| Crystal | Symmetry | Case | Functional | Remark | Result | expt. |
|---|---|---|---|---|---|---|
| tetragonal Pb$_2$HfTiO$_6$ | P4/mmm | input space group Pmmm, No. 47 | DFT-PBE | - | volume 14 Å³/atom | - |
| orthorhombic CrGa$_4$ | Immm | - | DFT-PBE | not the ground state | density 5.868 g/cm³; mean distance to the nearest neighbour 2.516 Å; lattice constant a 4.421 Å; lattice constant b 5.856 Å; lattice constant c 7.233 Å; mean distance from the Cr site to its 12 nearest neighbours 2.898 Å | - |
| GaAlN2 | P3m1 | - | PBE+D3 | - | lowest optical phonon at the zone centre (negative if imaginary) 180.2 cm⁻¹ | - |
| MgCl$_2$ (magnesium dichloride) | - | sheet | revPBE | - | theoretical band gap 6.3 eV | - |
| monoclinic Ag$_{11}$CuSn$_4$ | Pm | -2% (001) biaxial strain | DFT-PBE | - | lattice constant a 5.113 Å; lattice constant b 4.699 Å; lattice constant c 12.52 Å; density 9.523 g/cm³; mean distance to the nearest neighbour 2.910 Å; shortest distance from Ag to its first shell of neighbours 2.865 Å | - |
| trigonal In$_3$Ga$_2$AlAsN$_5$ | P3m1 | pressure: 8 GPa | DFT-PBEsol | - | change in volume -5.444 % | - |
| AuAg9In2 | Cmmm | -1.6% uniaxial strain along [100] | r2SCAN+rVV10 | - | density of states within about 0.4 eV of the Fermi level 0.274 states/eV per atom | - |
| monoclinic HfZrSi$_2$ | P2$_1$/m | +1% biaxial strain in (001), no Poisson relaxation | CHGNet 0.3.0 (machine-learned potential) | - | energy relative to the unstrained cell 2.596 meV/atom; mean in-plane stress, positive in tension 2.335 GPa | - |
| rhombohedral KAsCO | R3m | - | SCAN | - | electron effective mass 0.69 m_e | - |
| WMoSe4 | - | sheet | DFT-r2SCAN | - | lattice constant a 3.301 Å; lattice constant b 5.938 Å; mean distance to the nearest neighbour 2.544 Å; height between the outermost atoms 3.734 Å | - |
| germanium(IV) sulfide-II | - | - | DFT-r2SCAN | - | volume 24 Å³/atom | volume = 22.88 Å³/atom (diffraction) |
| rhombohedral Al$_2$NP | R3m | +1% strain applied along the [11$\bar{2}$0] axis | PBE+D3(BJ) | - | energy relative to the unstrained cell 0.573 meV/atom; uniaxial stress, positive in tension 1.403 GPa | - |